When Nb2Pt7 (space group C2/m) is calculated with PET-OMat-S (machine-learned potential), the mean atomic volume is 17 Å³ per atom. When TaNb2W3Al2 (space group C2) is calculated with r²SCAN, the mean atomic volume is 16 Å³ per atom. When TiNi₆Pb (space group P4/mmm, no. 123) is calculated with GGA-PBEsol, the mean atomic volume is 12 Å³ per atom. We ran BLYP on YSe₂ (space group P4₂/mnm, no. 136) and found that its mean atomic volume is 33 Å³ per atom. When AgInS2 (R-3m) is measured, the volume is 19.76 Å³/atom (diffraction). When AgInS₂ (space group P3m1, no. 156) is calculated with r²SCAN, the mean atomic volume is 25 Å³ per atom. As measured, P (Cmce) has a volume of 19.03 Å³/atom (293 K, diffraction). We ran r²SCAN+rVV10 on P (space group P2/m) and found that its mean atomic volume is 20 Å³ per atom. We ran r²SCAN on Pb₃Ge₂Sn (space group I-4m2, no. 119) (-0.75% equibiaxial strain in (001)) and found that its mean atomic volume is 34 Å³ per atom. In the lab, Ga (Cmcm) shows a volume of 18.68 Å³/atom (257 K, diffraction). When Ga (space group Fm-3m, no. 225) is calculated with r²SCAN-L, the mean atomic volume is 18 Å³ per atom. We ran HSE on gamma-MoC and found that its mean atomic volume is 10 Å³ per atom. We ran HSE on Ti₆NiIn (space group Pm-3, no. 200) (1.5 GPa) and found that its mean atomic volume is 16 Å³ per atom. We ran r²SCAN on UPt₄B (space group P6/mmm, no. 191) (+0.5% equibiaxial strain in (11-20)) (remark: doubtful) and found that its mean atomic volume is 16 Å³ per atom. When Pb₃Te₄ (space group C2/m, no. 12) is calculated with GGA-PBEsol, the mean atomic volume is 34 Å³ per atom.